DFT results

## tetragonal EuGa₄ in I4/mmm, tetragonal, (001) biaxial strain, ε = +4.5%
DFT-PBE results
magnetic moment: 1.37 μB per atom
observed: unstrained EuGa4 (I4/mmm): saturation moment per atom = 1.38 μB (single crystal, in a saturating field, saturation magnetization)

## rhombohedral Y₂O₃ in R-3c, rhombohedral, using the In₂O₃ cell parameters
DFT-HSE06 results
theoretical band-gap energy: 6.37 eV
observed: unstrained Y2O3 (cubic, Ia-3): band gap = 5.6 eV

## kesterite-type Cu₂ZnGeTe₄, +1.6% equibiaxial strain in (001), other strain components zero
DFT-PBEsol results
energy difference ΔE with respect to the unstrained lattice: 5.155 meV/atom
mean biaxial stress (tension positive): 1.853 GPa

## monoclinic LiAgP₂Se₆ in C2, monoclinic
DFT-PBEsol results
average first-shell bond length around the Se site: 2.260 angstrom

## rhombohedral RuPdSi₄ in R-3m, rhombohedral
WC results
density of states within about 0.2 eV of the Fermi energy: 0.348 states/eV per atom

## trigonal Si₃C₂Ge in P3m1, trigonal, under 3 GPa
rev-vdW-DF2 results
relative volume variation: -3.284 %

## trigonal Ge₅Si in P-3m1, trigonal, -3% equibiaxial strain in (0001), other strain components zero
PET-OMAD-S (machine-learned potential) results
remark: without LO-TO splitting
top zone-centre optical mode: 412 cm^-1

## tetragonal SrHfO₃ in P4/mbm, tetragonal, (110) biaxial strain, ε = -4.5%
DFT-PBEsol results
lowest optical phonon frequency at Γ (imaginary shown as negative): -155.4 cm^-1

## As in Pm-3m
optB88-vdW results
volume: 21.4 Å^3/atom
observed: As (R-3m): volume = 21.33 Å³/atom (78 K, diffraction)

## trigonal CdHgSSe in P3m1, trigonal, +1.5% [11-20] uniaxial strain, lateral dimensions fixed
PET-OMat-S (machine-learned potential) results
remark: without LO-TO splitting
top zone-centre optical mode: 226 cm^-1

## trigonal Hf₄TiTa₅Si₆ in P3, trigonal
DFT-PBEsol results
ΔH_f: -0.68 eV per atom

## 1T-PtSe₂
optB88-vdW results
remark: doubtful: it relaxed to a cell whose proportions differ from the given one's by over 8%
K_0: 43 GPa

## rhombohedral La₂FeAlO₆ in R-3, rhombohedral, (0001) biaxial strain, ε = +0.8%
PET-OMat-S (machine-learned potential) results
volume: 11.8 Å^3/atom

## monoclinic GeSi₇ in Cm, monoclinic, under 1.5 GPa
DFT-PBEsol results
distance from Si to its farthest first-shell neighbor: 2.385 angstrom
relative volume variation: -1.582 %

## CdHfCl6 in R-3m
DFT-PBE results
remark: doubtful: it includes the strain energy of another functional's geometry
ΔH_f: -1.60 eV per atom

## tetragonal LiBiGe₂O₆ in P4/mmm, tetragonal
DFT-PBEsol results
theoretical band-gap energy: 0.15 eV

## rhombohedral NaSn₂As₂ in R-3m, rhombohedral
PW91 results
density of states within about 0.2 eV of the Fermi energy: 0.345 states/eV per atom

## Cu2ClBr in P3m1
GW (G0W0@PBE) results
theoretical band-gap energy: 1.47 eV

## Au2CuSn3 in C2/m, +1.5% biaxial strain in the (001) plane, other dimensions held
DFT-PBE results
density of states within about 0.4 eV of the Fermi energy: 0.395 states/eV per atom
energy difference ΔE with respect to the unstrained lattice: 4.425 meV/atom
mean biaxial stress (tension positive): 2.262 GPa

## orthorhombic HfSn₂GeO₈ in Imm2, orthorhombic
DFT-HSE06 results
theoretical lowest direct band-gap energy E_dir: 3.116 eV

## tetragonal In₂PAs in P-4m2, tetragonal, under 4 GPa
DFT-PBE results
a: 4.206 angstrom
c-axis length: 5.935 angstrom
D_calc: 5.306 g/cm^3
avg. NN distance r_NN: 2.559 angstrom
minimum distance from P to its nearest neighbors: 2.544 angstrom
distance from P to its farthest first-shell neighbor: 2.544 angstrom

## triclinic SnSi₃O₈ in P1, triclinic, using the Si₃GeO₈ cell parameters
DFT-PBEsol results
m_e*: 0.84 m_0

## PbSiC2 in P3m1
GW (G0W0@PBE) results
theoretical band-gap energy: 0.80 eV

## fcc Ti, (110) biaxial strain, ε = -1.5%
EAM (force field) results
volume: 17.5 Å^3/atom
observed: unstrained Ti (P63/mmc): volume = 17.66 Å³/atom (diffraction)